Calculated properties

Co6ZrSiGe5 in P-6m2 | PBE | formation enthalpy: -0.27 eV per atom
B2 TiCu in Pm-3m | AM05 (remark: doubtful) | V/N: 13.8 Å³/atom; vs measured: TiCu (P4/mmm): volume 14.08 Å³/atom (diffraction)